Computed values

r2SCAN+U+rVV10 gives WBI2Cl4 (Pmma) a mean atomic volume of 30.7 Å³/atom.

r2SCAN gives AgB$_{5}$S$_{8}$ (Imm2) a mean atomic volume of 14.8 Å³/atom.

PBE predicts that Cs$_{2}$PtBi$_{2}$ (Cmcm) has a mean atomic volume of 43.5 Å³/atom.

r2SCAN gives Tl$_{2}$ScTa$_{3}$O$_{10}$ (Cm) a mean atomic volume of 15.4 Å³/atom.

r2SCAN predicts that Li$_{2}$LaSb$_{2}$ (P$\bar{3}$m1) (spin polarization neglected) has a mean atomic volume of 28.1 Å³/atom.

HSE06 predicts that LuOF (P4/nmm) has a mean atomic volume of 13.3 Å³/atom.

Experiment gives V2O5 (Pmmn) a volume of 12.65 Å³/atom (diffraction). r2SCAN gives V$_{2}$O$_{5}$ (I4$_{1}$) a mean atomic volume of 23.4 Å³/atom.

r2SCAN+U gives RbMnHfF$_{7}$ (Cm) a mean atomic volume of 14.9 Å³/atom.

r2SCAN+U gives CrOF (P4$_{2}$/m) a mean atomic volume of 10.6 Å³/atom.

r2SCAN+rVV10 gives RaCa2Bi2 (Pnma) a mean atomic volume of 36.6 Å³/atom.

Experiment gives BaCoO2 (P3121) a volume of 16.62 Å³/atom (diffraction). r2SCAN+U gives BaCoO$_{2}$ (P2$_{1}$/c) a mean atomic volume of 16.7 Å³/atom.

PBE predicts that Cs$_{2}$PbZnF$_{6}$ (Fm$\bar{3}$m) has a mean atomic volume of 19.1 Å³/atom.

r2SCAN+rVV10 gives BiHgO$_{2}$Br (C2/c) a mean atomic volume of 20.5 Å³/atom.

r2SCAN predicts that Sr3CuO2F4 (P4/mmm) has a mean atomic volume of 14.8 Å³/atom.

r2SCAN gives NpCoSi (Pnma) a mean atomic volume of 16.5 Å³/atom.

PBE gives YbClF (P4/nmm) a mean atomic volume of 17.9 Å³/atom.